Computed values

With DFT-HSE06, we obtain for the ordered AlAs0.5Sb0.5 (11-20) surface [No. 160] (8.5 Å film) an ionization potential (IP) of 5.48 eV.
With PBE0@PBE, we obtain for a sheet of Sb2Se3 [Pnma] (1 layer) an ionization potential (IP) of 5.83 eV. In experiments on Sb2Se3 (orthorhombic, Pbnm setting, Pnma), the ionisation energy is 5.13 eV ((100) face, XPS valence band edge and secondary electron cut-off).
With PBE+D3(BJ), we obtain for a nanosheet of BiSbI6 [No. 146] (1 layer) an ionization potential (IP) of 6.20 eV.
With HSEsol, we obtain for the (110) surface of alpha-SnS [Pnma] (9.5 Å film) an ionization potential (IP) of 5.60 eV. In the lab, SnS (Pnma) shows an ionisation energy of 4.71 eV (single crystal, 300 K, XPS).
Calculations on a nanosheet of Pb3Bi2Sb4Te12 with DFT-PBEsol yield an ionization potential (IP) of 5.18 eV.
Calculations on Nb substituting for W in a sheet of Cu2WP2Cl2 (1 in 4) with DFT-PBEsol (remark: doubtful) yield an ionization potential (IP) of 4.40 eV.
With DFT-PBEsol, we obtain for the ordered Ga0.8Al0.2Sb (11-20) surface [No. 160] (8.8 Å film) an ionization potential (IP) of 4.60 eV.
With HSE06@PBE, we obtain for the (110) surface of BN [F-43m] (11.5 Å film) an ionization potential (IP) of 7.57 eV.
Calculations on a nanosheet of berndtite (tin disulfide) [No. 164] (3 layers) with revTPSS yield an ionization potential (IP) of 6.74 eV. Experimentally, SnS2 (P-3m1) has an ionisation energy of 6.44 eV (single crystal, 300 K, slight surface contamination, possible band bending, XPS).
With DFT-PBE, we obtain for a nanosheet of W3SeS5 (remark: doubtful) an ionization potential (IP) of 5.75 eV.
With DFT-r2SCAN, we obtain for the MgIn2HfO6 (11-20) surface [No. 164] (3.5 Å film) an ionization potential (IP) of 6.38 eV.
With PBE+D3(BJ), we obtain for a nanosheet of ordered SnS0.5Se1.5 [No. 8] (2 layers) (remark: doubtful) an ionization potential (IP) of 5.92 eV.
With DFT (LDA), we obtain for the (001) surface of GaAlS3 [C2/m] (6.9 Å film) an ionization potential (IP) of 6.66 eV.
Calculations on the ordered Si0.5Ge0.5O2 (100) surface [No. 4] (4.4 Å film) with DFT (LDA) yield an ionization potential (IP) of 8.66 eV.
With SCAN, we obtain for the (11-20) surface of Al2GaP2As [P3m1] (3.9 Å film) an ionization potential (IP) of 5.99 eV.
With DFT-PBEsol, we obtain for the AlGaMgO4 (11-20) surface [No. 160] (6.3 Å film) an ionization potential (IP) of 6.18 eV.